First-principles data

## GePb2S3 in P-3m1, trigonal, (0001)-plane biaxial strain: +2.4%
DFT (PBEsol) results
out-of-plane strain normal to (0001): -2.367 %

## S7SeW4 in P3m1, trigonal
PET-MAD-S 1.6+D3(BJ) (machine-learned potential) results
cell volume per atom: 18.3 A^3/atom

## Al2N3Sc in P3m1, trigonal, (0001)-plane biaxial strain: -1%
DFT (PBEsol) results
softest optical mode frequency at q = 0 (negative if unstable): 111.2 cm-1
average high-frequency dielectric constant: 5.635

## Mo2SSe2Te in Pm, monoclinic, uniaxial strain ε = -3% along [010]
rev-vdW-DF2 results
cell volume per atom: 20.7 A^3/atom

## CuCo3 in P-6m2, +3.38% shear strain between [1-100] and [0001]
MACE-MPA-0 (machine-learned potential) results
strain energy: 2.386 meV per atom
shear stress: 1.988 GPa

## Lu5Co4Ni15C6 in P6/mmm
DFT (PBE) results
cell volume per atom: 11.7 A^3/atom

## NbAs2 in C2/m, started as C2
DFT (PBEsol) results
mass per unit volume: 7.594 g/cm3
average distance from each atom to its closest neighbor: 2.597 Å
lattice constant a: 9.334 Å
lattice parameter b: 3.361 Å
lattice parameter c: 7.770 Å
angle β between the conventional lattice vectors a and c: 119.4 degrees
experiment: density = 7.41 g/cm³ (monoclinic), a = 9.356, b = 3.382, c = 7.797 Å (powder XRD, on the paper's own axes)

## LiO2V in P4/mmm, tetragonal
LDA+U results
remark: not the ground state; doubtful
cell volume per atom: 8.4 A^3/atom

## Co4GeSi3 in R3, rhombohedral
GFN1-xTB (tight binding) results
cell volume per atom: 11.6 A^3/atom

## CoGaNa2O4 in C2/m, monoclinic
r2SCAN meta-GGA results
computed min. direct gap: 2.034 eV

## AgO in P4_2/mmc, tetragonal, (001)-plane biaxial strain: +0.8%
DFT (PBEsol) results
mean density of states in a window of roughly ±0.2 eV centred on EF: 0.430 states/eV per atom
average band velocity magnitude at EF: 3.676 10⁵ m/s
strain energy: 0.443 meV per atom
⟨σ∥⟩ (tension positive): 0.870 GPa

## Cl4Cs2Hg in P2_1, monoclinic, (010)-plane biaxial strain: +1.6%
HSE06@PBE results
computed min. direct gap: 4.282 eV

## C2SiTa in P3m1, trigonal, applied [11-20]–[1-100] shear of +0.75%
PET-OMAD-S (machine-learned potential) results
strain energy: 0.297 meV per atom
shear stress: 0.961 GPa

## Bi2S3 in R-3m, +0.75% biaxial strain in the (0001) plane
r²SCAN+D3(BJ) results
lattice constant a: 4.043 Å
lattice parameter c: 27.82 Å
mass per unit volume: 6.501 g/cm3
average distance from each atom to its closest neighbor: 2.779 Å
shortest center-to-vertex distance in the Bi coordination polyhedron: 2.729 Å
maximum first-shell bond length around bismuth: 2.979 Å
experiment: unstrained Bi2S3 (orthorhombic, Pnma): density = 6.78 g/cm³ (298 K)

## MnCoGe in P63/mmc
DFT-LDA results
mean density of states in a window of roughly ±0.2 eV centred on EF: 0.857 states/eV per atom
spin polarisation of the electronic states near the Fermi level: -16.01 %
highest spin moment of any atom: 2.229 Bohr magnetons
experiment: ordered moment = 2.4 μB (hexagonal Ni2In-type, for Mn, NMR)

## NaLi2Sb in Fm-3m
r2SCAN meta-GGA results
remark: without LO-TO splitting
maximum zone-center phonon frequency (no LO-TO splitting): 301 cm-1

## SnGe5 in I-4m2
DFT (PBEsol) results
mean density of states in a window of roughly ±0.2 eV centred on EF: 0.047 states/eV per atom

## SrBiCuS3 in Cmcm
PBE+D3(BJ) results
cell volume per atom: 22.0 A^3/atom

## Si3Sn in P-4m2, tetragonal
GFN1-xTB (tight binding) results
remark: without LO-TO splitting
maximum zone-center phonon frequency (no LO-TO splitting): 455 cm-1

## rutile O2Ti
WC results
hole conductivity effective mass (directional harmonic mean): 3.025 m_0
experiment: O2Ti (anatase, I41/amd): hole mass = 0.8 m_e

## Ba3H7Re in P6_3/mmc, hexagonal
PBE0@PBE results
computed bandgap: 1.96 eV

## ScGaAlN3 in Imm2
MACE-MPA-0 (machine-learned potential) results
remark: without LO-TO splitting
maximum zone-center phonon frequency (no LO-TO splitting): 592 cm-1

## K4P2Pb in R-3m, rhombohedral
DFT (PBE) results
mean density of states in a window of roughly ±0.2 eV centred on EF: 0.948 states/eV per atom

## h-BN in P63/mmc, +1% uniaxial strain along [1-100]
rev-vdW-DF2 results
lattice constant a: 2.527 Å
lattice parameter c: 6.551 Å
mass per unit volume: 2.288 g/cm3
average distance from each atom to its closest neighbor: 1.452 Å
shortest center-to-vertex distance in the B coordination polyhedron: 1.452 Å
maximum first-shell bond length around boron: 1.460 Å
experiment: unstrained BN (h-BN, P63/mmc): a = 2.504, c = 6.66 Å (298 K, X-ray structural analysis); unstrained BN (hexagonal, P63/mmc): density = 2.27 g/cm³ (theoretical density)

## O8SiZr3 in P-43m, cubic, under uniaxial strain of +3.6% in the [110] direction, other dimensions fixed
r2SCAN meta-GGA results
computed min. direct gap: 4.043 eV

## AuCu2AsTe4 in P-42m
TPSS results
remark: doubtful: it includes the strain energy of another functional's geometry
formation enthalpy: 0.09 eV per atom

## AuF4Ga in Cmmm, orthorhombic
r²SCAN+D3(BJ) results
remark: doubtful
hole conductivity effective mass (directional harmonic mean): 1.843 m_0

## ThCr2Si2-type LaCo2P2 in I4/mmm, +2% biaxial strain in the (110) plane
DFT (PBEsol) results
cell volume per atom: 15.7 A^3/atom

## CrO4V in Cmmm, orthorhombic, under uniaxial strain of -3% in the [001] direction, other dimensions fixed
DFT (PBE) results
net magnetic moment μ: 0.50 Bohr magnetons per atom

## Fe3La2Ru3Si4 in P2/m, monoclinic, uniaxial strain ε = -1.5% along [010]
MACE-MPA-0 (machine-learned potential) results
cell volume per atom: 16.1 A^3/atom

## GaB3N3As in Cm, on the lattice of GaB3N3P
PBE+D3(BJ) results
remark: doubtful
mean density of states in a window of roughly ±0.2 eV centred on EF: 0.065 states/eV per atom

## Sc2Te3, 2D form
DFT (PBE) results
remark: without LO-TO splitting
maximum zone-center phonon frequency (no LO-TO splitting): 242 cm-1